Rb2F3 (Cmc21) was studied in hybrid DFT (HSE06), where its calculated band gap equals 2.44 eV. Within r²SCAN+rVV10, Ba2In2Sb2P (P-1) is found to have a calculated band gap of 0.00 eV. Within hybrid DFT (HSE06), Rb3NaAu2Bi2 (Pm) is found to have a calculated band gap of 1.07 eV. teschemacherite (NH4HCO3) was studied in hybrid DFT (HSE06), where its calculated band gap equals 7.29 eV. Cs3PaSn2S6 (C2/m) was studied in hybrid DFT (HSE06), where its calculated band gap equals 2.03 eV. Within hybrid DFT (HSE06), Y2CrZnAs2O2 (P-4m2) is found to have a calculated band gap of 0.00 eV. Within DFT (r2SCAN), LaPdGa3Ge (I4mm) is found to have a calculated band gap of 0.00 eV. Within hybrid DFT (HSE06), C7H5I2O2Re (C2/m) is found to have a calculated band gap of 2.88 eV. ZnNiVO4 (Imma) was studied in r²SCAN+U, where its calculated band gap equals 1.15 eV. Within hybrid DFT (HSE06), Rb3DyTm2Te6 (C2/m) (remark: 4f levels left out) is found to have a calculated band gap of 1.97 eV. Within DFT (r2SCAN), NaCaTmF6 (P3) (remark: 4f levels left out) is found to have a calculated band gap of 8.56 eV. Within hybrid DFT (HSE06), CaNiSi (P4/nmm) is found to have a calculated band gap of 0.00 eV. Cs4ThMo4O16 (P2/c) was studied in hybrid DFT (HSE06), where its calculated band gap equals 5.15 eV. Within DFT (r2SCAN), Ca6Ir2In (Immm) is found to have a calculated band gap of 0.00 eV. Within DFT (r2SCAN), V4FeRu5 (P4/mmm) is found to have a calculated band gap of 0.00 eV. Within hybrid DFT (HSE06), Li4Np3Se8 (R-3m) is found to have a calculated band gap of 1.89 eV. Within hybrid DFT (HSE06), La3RhPdPtSn3 (P-6) is found to have a calculated band gap of 0.00 eV. Within hybrid DFT (HSE06), Y2OCl3 (C2/m) is found to have a calculated band gap of 1.72 eV. Within hybrid DFT (HSE06), BaAgSeF (P4/nmm) is found to have a calculated band gap of 2.27 eV. CaFeO3 (P-1) was studied in hybrid DFT (HSE06), where its calculated band gap equals 2.44 eV. Within hybrid DFT (HSE06), C12H10Br2O6 (P21/c) is found to have a calculated band gap of 2.80 eV. Within r²SCAN+U, Sr2CrO4 (Pna21) is found to have a calculated band gap of 2.02 eV. Experimentally, Sr2CrO4 (I4/mmm) has a band gap of 0.3 eV (film, in-plane optical conductivity). Within hybrid DFT (HSE06), PbAc2CoO6 (P21/c) is found to have a calculated band gap of 2.16 eV. Within hybrid DFT (HSE06), AmCm4O10 (R-3m) is found to have a calculated band gap of 0.00 eV.